Simulation summary

crystal & space group & case & functional & remark & result & measured \\
\hline
Hf2Ti5IrSi8 & Pm, monoclinic & +3.6% biaxial strain in the (010) plane & PBE & - & mean density of states in a window of roughly ±0.4 eV centred on E_F 0.526 states/eV per atom & - \\
WMoS2Se2 & P3m1 & +1% biaxial strain in the (0001) plane & PET-OMat-S+D3(BJ) (machine-learned potential) & - & volume per atom 19 Å³/atom & - \\
Ge5HfN8 & I-4, tetragonal & - & HSE06@PBE & - & calculated bandgap energy 3.0 eV & - \\
CaGa2 & I41/amd, tetragonal & - & r²SCAN & doubtful: it includes the strain energy of another functional's geometry & ΔE relative to R-3m -137.3 meV atom⁻¹ & - \\
wurtzite Si0.5Ge0.5 & P63mc, hexagonal & - & r²SCAN & - & lowest optical phonon frequency at Γ (imaginary shown as negative) 76.88 cm-1 & - \\
GeTeS4 & Cmmm, orthorhombic & - & MACE-MPA-0 (machine-learned potential) & without LO-TO splitting & maximum zone-center phonon frequency (no LO-TO splitting) 284 cm-1 & - \\
TlIn2P3 & P3m1, trigonal & - & PBE+D3(BJ) & doubtful & single-crystal elastic constant C44 23.47 GPa; Poisson's ratio (Voigt–Reuss–Hill average) 0.305; longitudinal sound velocity v_l (polycrystalline) 4.165 km s⁻¹; shear sound speed (polycrystalline) 2.205 km s⁻¹; elastic Debye temperature θ_D 246.2 K & - \\
ordered Ba0.5Sr0.5TiO3 & P4/mmm, tetragonal & +0.8% uniaxial strain along [001] & PET-MAD-S 1.6 (machine-learned potential) & - & volume per atom 12 Å³/atom & - \\
Al4B3P7 & Cm & +1% biaxial strain in the (001) plane, other dimensions held & PBE & - & average nearest-neighbour interatomic distance 2.125 Å; minimum first-shell distance around Al 2.307 Å; largest Al–ligand distance in the first coordination shell 2.431 Å & - \\
In2Al4NP5 & Cm & -0.75% uniaxial strain along [100] & r²SCAN & - & strain energy E_s 0.488 meV atom⁻¹; uniaxial stress (+ tensile, − compressive) -0.984 GPa & - \\
CuInPI & I212121, orthorhombic & - & PET-OMat-S (machine-learned potential) & - & lowest optical phonon frequency at Γ (imaginary shown as negative) 49.37 cm-1 & - \\
NbWSSe3 & P3m1, trigonal & - & LDA+SOC & - & mean density of states in a window of roughly ±0.2 eV centred on E_F 0.462 states/eV per atom & - \\
vanadium(IV) selenide & - & isolated sheet & r²SCAN & doubtful & mean density of states in a window of roughly ±0.2 eV centred on E_F 0.423 states/eV per atom; largest atomic spin magnetic moment 1.342 μ_B & - \\
ordered NaI0.75Cl0.25 & Pm-3m, cubic & - & PBE+D3 & - & electron effective mass 0.31 mₑ & - \\
La2WO6 & P212121, orthorhombic & -1% uniaxial strain along [010] & r²SCAN & - & lattice parameter a 5.492 Å; lattice parameter b 9.329 Å; c-axis lattice parameter 10.41 Å; theoretical density 6.947 g/cm^3; average nearest-neighbour interatomic distance 2.029 Å; minimum first-shell distance around La 2.353 Å & - \\
IrNi3Si8 & R-3m & - & rev-vdW-DF2 & - & mean density of states in a window of roughly ±0.4 eV centred on E_F 0.265 states/eV per atom & - \\
thortveitite-type cadmium diarsenate & - & - & GW (G0W0 from PBEsol) & - & calculated minimum vertical band gap 3.932 eV & - \\
Tl3AsSe2S & Cm, monoclinic & +0.75% biaxial strain in the (001) plane & PBEsol & - & calculated minimum vertical band gap 0.307 eV & - \\
In3AlP3As & Amm2 & - & PBEsol & - & calculated bandgap energy 0.9 eV & - \\
GaAl2AsSb2 & P3m1, trigonal & -1% biaxial strain in the (11-20) plane & PBE & - & ε_⊥ (normal to the (11-20) plane) 0.612 % & - \\
LaFeSi & P4/nmm, tetragonal & +0.5% uniaxial strain along [110] & PBEsol & - & volume per atom 19 Å³/atom & - \\
L12 Pt3Ga & Pm-3m & - & r²SCAN & - & volume per atom 15 Å³/atom & Pt3Ga (P4/mbm): volume = 14.76 Å³/atom (diffraction) \\
Sn2PbSiO8 & C2 & - & MACE-MPA-0+D3(BJ) (machine-learned potential) & - & lowest optical phonon frequency at Γ (imaginary shown as negative) 52.29 cm-1 & - \\
ordered Ga0.5In0.5N & P-4m2, tetragonal & at 1.5 GPa & r²SCAN & without LO-TO splitting & maximum zone-center phonon frequency (no LO-TO splitting) 636 cm-1 & - \\